Simulation summary

- TiMoN₂ (space group R3̄m, #166): r2SCAN+rVV10 volume 9.7 Å³/atom
- SiO₂ cancrinite framework at a temperature of 338 K and a pressure of 3 bar, pure CF₄ gas: our DFT code (PBE-D4) heat of adsorption 36.3 kJ/mol, barrier through the crystal 0.106 RT, log10 of the Henry constant in mmol/(g bar) 1.27
- LISe (LiInSe₂) (space group R3̄m, #166): r2SCAN+rVV10 magnetic moment 0.00 μB/atom
- La₃Al (space group Pm3̄m, #221): r2SCAN+rVV10 formation energy -0.23 eV/atom
- Cd₄SiSe₆ (space group Cc, #9): hybrid DFT (HSE06) calculated band gap 1.79 eV [experiment: band gap = 1.74 eV (single crystal, direct, photocurrent quantum yield spectra)]
- Sr₂AlAsO₆ (space group Fm3̄m, #225): r2SCAN+rVV10 density 5.82 g/cm³, energy above competing phases 86 meV/atom, cohesive energy 5.55 eV/atom
- CaBe2Ge2-type LaNi₂As₂: DFT (r2SCAN) density 7.92 g/cm³, cohesive energy 4.72 eV/atom, states at Fermi level 0.38 per eV per atom
- ThW2O8 (space group P-3m1): rev-vdW-DF2 calculated least direct gap 4.33 eV
- Rb₃WO₄F (space group I4/mcm, #140): r2SCAN, of the electrons alone, at long wavelengths refractive index 1.578, birefringence 0.009
- CuZn2Te3 (space group Cmc21): DFT (PBE) density 5.68 g/cm³, energy above competing phases 46 meV/atom, cohesive energy 2.45 eV/atom, states at Fermi level 0.46 per eV per atom
- RbBi₂Br₇ (space group P1̄, #2): r2SCAN+rVV10 magnetic moment 0.00 μB/atom
- Cu₂TiF₆ (space group P3̄1m, #162): hybrid DFT (HSE06) calculated least direct gap 2.08 eV
- α-yttrium(101̄0): DFT (PBE) work function 3.29 eV [experiment: Y (P63/mmc): work function = 3.23 eV]
- In2ZrBr6 (space group I4/m), (101) surface: the study of adsorption in HSE06+D4 (starting from r2SCAN+rVV10's structures) adsorption energy of H by HSE06+D4 1.65 eV
- SnS2 (space group P42/nmc), (001) surface: HSE06, with the vacuum from r2SCAN+rVV10 ionisation energy by HSE06 6.77 eV, electron affinity by HSE06 at the most stable face 4.68 eV [experiment: SnS2 (2H polytype, hexagonal layered, P-3m1): ionisation energy = 6.44 eV (single crystal, (001) face, 300 K, XPS valence band and secondary electron cut-off), electron affinity = 4.16 eV (single crystal, (001) face, 300 K, IPES and XPS secondary electron cut-off)]
- Si with 1×10¹⁶ cm⁻³ Ga: VASP (PBEsol) (remark: the next with an even envelope) splitting to the next level 0 meV
- YNi2Cu3 (space group P6/mmm): DFT (r2SCAN) formation energy -0.24 eV/atom
- Ge, doped with 10^20.15 cm⁻³ Ga, grown at 520 °C with 10^−1 bar of hydrogen, annealed at 300 °C: VASP (PBEsol with hybrid band edges) log10 of the holes per cm³ 20.15, log10 of the compensating charge per cm³ 12.14, supersaturation -0.0761 eV
- yttrium oxybromide (YOBr) (space group P4/nmm, #129): DD-r2SCANH with spin-orbit coupling excess of the least direct gap over the band gap by DD-r2SCANH 0.00 eV
- potassium ferrate(V) (K₃FeO₄) (space group Fmm2, #42): r2SCAN+U largest atomic moment 2.33 μB, magnetisation 0.00 T, lead of parallel spins over the best other order -6 meV per magnetic atom
- Si: silicon with 1 C and 1 Si added, in charge state +2, structure 8a873e: our DFT code (PBEsol) energy from the start 0.13 eV
- Cs2HfF6 (space group P-3m1), element: F, temperature: 800, vacancies: 0: PET-MAD, by classical dynamics (remark: an upper limit) log10 of F's tracer diffusion coefficient (or its upper limit) at 800 K in the perfect crystal, in dynamics under a universal potential -8.32 cm²/s, log10 of F's ionic conductivity (or its upper limit) at 800 K in the perfect crystal, in dynamics under a universal potential -3.47 S/cm
- Cu2WSe4 (space group I-42m): vdW-DF-cx calculated excess of a free layer's least direct gap over its band gap 0.31 eV, depth of a free layer's highest filled level below the vacuum's 5.24 eV, step in the vacuum level across a free layer 0.00 eV, calculated excess of a free layer's band gap over the crystal's 0.09 eV, net moment of a free layer 0 μB per nm²
- PrZrGe (space group I4/mmm, #139): r2SCAN+rVV10 formation energy -0.77 eV/atom
- NaTaTe₂ (space group P31m, #157): r2SCAN+rVV10 energy of the cheapest swap of two unlike atoms 3.60 eV
- InSe: monolayer InSe with 1 Au and 2 O added, and 1 Se removed, structure 1f8083: DFT (r2SCAN) energy from the start -3.00 eV
- Na2CdS2 (space group P-4m2): DFT (r2SCAN) formation energy -1.07 eV/atom
- WS₂ grown in a hydrogen ambient (10^−3.5 bar, 1050 °C, anion share 0.6) with Nb at a doping level of 10^20.32 cm⁻³ and given a post-growth anneal at 600 °C: HSE06 defect energies in mass action (remark: hydrogen from H2 or its compound with the anion, whichever gives it the lower chemical potential; an upper limit) log10 of the compensating charge per cm³ 12
- TiRe₄OsN₂ (space group P6̄m2, #187): DFT (PBEsol) volume 11.9 Å³/atom
- GaN grown in a hydrogen ambient (10^0 bar, 1380 °C, anion share 1) with Mg at a doping level of 10^17.8 cm⁻³ and given a post-growth anneal at 1100 °C: our DFT code (r2SCAN) (remark: hydrogen from H2 or its compound with the anion, whichever gives it the lower chemical potential) Fermi level at 300 K 0.180 eV, acceptor level 0.218 eV
- Rh₃Sn/Rh(111) under −1% strain at 60 °C and 100 Pa: RPBE lowest exchange energy with the second layer 1.22 eV, barrier of OH + H 0.83 eV
- GaInAsSb-on-InAs stack (InAs strain −1.2%, cation-first sequence): our DFT code (r2SCAN) (remark: positive if it keeps its carrier in the second material) valence band offset -0.296 eV, conduction band offset 0.148 eV